Calculated properties

GGA-PBEsol run on CsMgAgSe2 (Cmme) finished: average ε∞ = 5.167, long-wavelength refractive index n∞ averaged over polarisation directions = 2.273
LDA run on CrCdInF6 (P312) (remark: doubtful: it relaxed to a cell whose proportions differ from the given one's by over 8%) finished: atomic volume = 15.8 Å³ per atom
GGA-PBEsol run on sphalerite ZnTe finished: atomic volume = 27.9 Å³ per atom [measured: volume 28.22 Å³/atom (diffraction)]
vdW-DF2 run on Ir3WO8 (Immm) finished: total magnetic moment per atom = 0.00 μB per atom
M06-SX run on ZrVSe2Te2 (P2/m), lattice parameters set to ZrHfSe2Te2 values finished: maximum spin magnetic moment on a single atom = 2.050 μB
optPBE-vdW run on SnH4 (C2/c), at 3 GPa (remark: without LO-TO splitting) finished: highest optical phonon frequency at Γ = 1911 cm⁻¹
r²SCAN run on YCuS2 (P-421m) finished: lattice parameter a = 6.247 Å, unit-cell edge length c = 4.205 Å, mass density = 4.383 g/cc, avg. NN distance rNN = 2.495 Å
r2SCAN+D3(BJ) run on KLuSe2 (P-3m1) finished: atomic volume = 27.6 Å³ per atom
r²SCAN run on In2Al5As4Bi3 (R3m), +1.6% uniaxial strain along [1-100] finished: average lateral strain = -0.398 %
HSE run on B1 ZrC, under uniaxial strain of +2% in the [111] direction, other dimensions fixed finished: average DOS within approximately ±0.2 eV of the Fermi level = 0.105 states/eV per atom, elastic strain energy = 7.592 meV/atom, uniaxial stress (+ tensile, − compressive) = 9.253 GPa
r²SCAN run on Tl3InP2Sb2 (C2), lattice parameters set to Tl3InP2Bi2 values finished: lowest zone-centre optic mode frequency (negative when imaginary) = 32.12 cm⁻¹
r²SCAN run on BaSrNb2O6 (Fm-3m) finished: lowest zone-centre optic mode frequency (negative when imaginary) = 89.90 cm⁻¹